DFT results

[PBEsol] trigonal Mg3Zn5O8 (P3m1, #156): mean atomic volume = 11.9 Å3/atom
[PET-OMat-S+D3(BJ) (machine-learned potential)] tetragonal K3HI2 (P4/mmm, #123), lattice parameters set to Rb3HI2 values (remark: without LO-TO splitting): top zone-centre optical mode = 612 cm^-1
[PBE] hexagonal WPdGe (P-62m, #189): min. optical phonon freq. at Γ (imag. as negative) = -43.20 cm^-1
[r2SCAN] monoclinic Zr4AgCu (C2/m, #12), (010)-plane biaxial strain: +0.75%: mean atomic volume = 20.5 Å3/atom
[PBE] monoclinic LuScSi2O7 (C2, #5), under biaxial strain of +3.6% in the (100) plane, other dimensions fixed: electron effective mass = 2.70 m0
[PBE] MgCu2TiO4 (C2/m), +2% biaxial strain in the (100) plane (remark: doubtful): hole effective mass (harmonic mean over directions) = 3.685 m0
[SevenNet-l3i5 (machine-learned potential)] rhombohedral Au6GaAlH12 (R-3m, #166): min. optical phonon freq. at Γ (imag. as negative) = -75.21 cm^-1
[PBE+D3(BJ)] trigonal Mo2Se3Te (P3m1, #156), +1% axial strain in the [11-20] direction: hole effective mass (harmonic mean over directions) = 1.105 m0, strain energy per atom = 0.955 meV/atom, uniaxial stress σ (positive in tension) = 1.552 GPa
[PBE+SOC] cubic cesium lead tribromide, sheared by +1.5% between the [001] and [110] axes: hole effective mass (harmonic mean over directions) = 0.118 m0, strain energy per atom = 0.125 meV/atom, shearing stress (τ) = 0.061 GPa [measured: unstrained CsPbBr3 (Pnma): hole mass = 0.26 m_e (angle-resolved photoelectron spectroscopy)]
[PBEsol] cubic Ti3AlC (Pm-3m, #221): mass density = 4.264 g/cm3, mean nearest-neighbour (NN) spacing = 2.243 angstrom, a-axis length = 4.143 angstrom, average distance from the Al site to its 12 nearest neighbors = 2.929 angstrom [measured: a = 4.156 Å (perovskite)]
[MACE-MPA-0 (machine-learned potential)] tetragonal GeSi2N4 (I-42d, #122): formation enthalpy = -0.70 eV atom⁻¹
[PBE+D3(BJ)] WMoSe2Te2 (Imm2), +1% uniaxial strain along [001]: calculated E_gap = 0.63 eV
[PBE] rhombohedral Cu3NbSe3S (R3m, #160): hole effective mass (harmonic mean over directions) = 0.642 m0
[SevenNet-l3i5+D3(BJ) (machine-learned potential)] trigonal K4SbTaO6 (P3, #143), -4.5% axial strain in the [0001] direction: mean atomic volume = 16.4 Å3/atom
[PET-MAD-S 1.6 (machine-learned potential)] cubic ScHgGe (F-43m, #216): min. optical phonon freq. at Γ (imag. as negative) = 137.9 cm^-1
[MACE-MPA-0 (machine-learned potential)] tetragonal Ca2CoO2Cl2 (I4/mmm, #139): bulk modulus = 55 GPa